First-principles data

## C10H6Br2AgI4N2 (P-1), at 3 GPa
r2SCAN+D3(BJ) results
average volume per atom: 15.5 Å^3/atom

## intermetallic Fe5Pt4Ni (P4/mmm)
r²SCAN results
elastic stiffness constant C13: 162.0 GPa
elastic stiffness constant C33: 309.9 GPa
elastic stiffness constant C44: 100.7 GPa
maximum local spin moment: 3.264 μB
Poisson's ratio (Hill): 0.322
longitudinal acoustic velocity (polycrystalline average): 4.888 km s⁻¹

## ordered PbZnSe0.5Te1.5 (P3m1)
r²SCAN results
a-axis lattice constant: 4.356 Å
c: 17.13 Å
theoretical density: 5.941 g/cc
average nearest-neighbor distance: 2.710 Å

## cesium copper thallium fluoride Cs2CuTlF6 (Fm-3m)
HSE results
maximum local spin moment: 1.153 μB

## ordered ZrIrSi0.75Ge0.25 (Pm), -4.5% uniaxial strain along [100], other dimensions held
r2SCAN+SOC results
N(E) within ~0.4 eV of EF: 0.505 states/eV per atom

## phosphorus (R-3m), +1.2% uniaxial strain along [0001]
vdW-DF2 results
average volume per atom: 29.9 Å^3/atom
measured: unstrained P (Cmce): volume = 19.03 Å³/atom (293 K, diffraction)

## CdPb5S3Te3 (P3m1)
GGA-PBEsol results
median of the optical transition energies: 2.182 eV

## Cd3Se2Te (P-3m1)
r2SCAN+rVV10 results
θD from elastic constants: 235.2 K

## ordered LaPtSi0.5Ge1.5 (Amm2), -3% uniaxial strain along [001]
GGA-PBEsol results
N(E) within ~0.2 eV of EF: 0.374 states/eV per atom
tension-positive uniaxial stress: -3.933 GPa

## Ni2AgCuAl6 (P3m1), +3% shear strain between [0001] and [11-20]
r²SCAN results
calculated band gap Eg: 0.00 eV

## Fr2TiH6 (P-3m1), on the lattice of Fr2HfH6
GGA-PBEsol results
incompressibility: 11 GPa

## intermetallic Ag5Cu3 (I4mm)
PET-MAD-S 1.6 (machine-learned potential) results
elastic stiffness constant C44: 53.28 GPa
Poisson's ratio (Hill): 0.332
longitudinal acoustic velocity (polycrystalline average): 3.906 km s⁻¹
vt (polycrystal): 1.957 km s⁻¹
θD from elastic constants: 263.8 K

## Ni5Pd (P4/mmm), no spin
GGA-PBEsol results
N(E) within ~0.2 eV of EF: 2.844 states/eV per atom
relative energy E_rel (FM-initialized state taken as zero): 52.39 meV per Ni atom

## Cu2AgAsSe3S (Cm)
r2SCAN0 results
calculated direct band gap: 1.359 eV

## intermetallic Ag2Ni5 (I4/mmm)
r²SCAN results
average volume per atom: 12.5 Å^3/atom

## ordered PdPtSi0.75Ge0.25 (I4mm)
HISS results
average volume per atom: 15.0 Å^3/atom